MnC10O2N8H8 (P-1): theory against experiment

Volume. In the lab it is 11.47 Å³/atom (293 K, diffraction). Calculations give 10.63 Å³/atom with r2SCAN+rVV10.